Computed values

BEEF-vdW predicts that CdAu2GeSe4 (Amm2) has a formation energy of -0.12 eV per atom.
RPA@PBEsol gives HgV (Pm-3m) (remark: not the ground state; doubtful: it includes the strain energy of another functional's geometry) a formation energy of 0.35 eV per atom.
r2SCAN+SOC predicts that GaSn2Ti3Zr3 (P-62m) has a formation energy of -0.56 eV per atom.
LDA predicts that Tl2GeClBr5 (I4mm) (remark: doubtful: it includes the strain energy of another functional's geometry) has a formation energy of -0.89 eV per atom.
PET-MAD-S 1.6 (machine-learned potential) predicts that YLaCu2S4 (I-4m2) has a formation energy of -1.45 eV per atom.
MACE-MPA-0+D3(BJ) (machine-learned potential) gives LiYO2 (P4/nmm) a formation energy of -2.95 eV per atom.
GGA-PBEsol predicts that Au3PSe4 (I-42m) has a formation energy of 0.10 eV per atom.
r²SCAN predicts that PbSr4SeI2 (P2/m) has a formation energy of -1.61 eV per atom.
GGA-PBEsol predicts that Sr2CaPBi (P4/mmm) has a formation energy of -0.94 eV per atom.
r²SCAN gives Nb2N (I41/amd) a formation energy of -0.96 eV per atom. Experiment gives Nb2N (phase not stated) a formation enthalpy of -256 kJ/mol.
r2SCAN+SOC predicts that Rh3CaSi2 (P6/mmm) has a formation energy of -0.95 eV per atom.
RPA@r2SCAN gives WTi5 (Amm2) a formation energy of 0.09 eV per atom.
GGA-PBEsol predicts that InPd2 (Pnma) has a formation energy of -0.54 eV per atom. As measured, InPd2 (Pnma) has a formation enthalpy of -181.2 kJ/mol (powder, 320 K, liquid-tin solution calorimetry).
r²SCAN gives Pd4Nb3Si4 (Immm) a formation energy of -0.58 eV per atom.
r²SCAN gives SnGeSc4S8 (R3m) a formation energy of -1.57 eV per atom.
MS1 predicts that MoIn6O12 (R-3) has a formation energy of -1.70 eV per atom.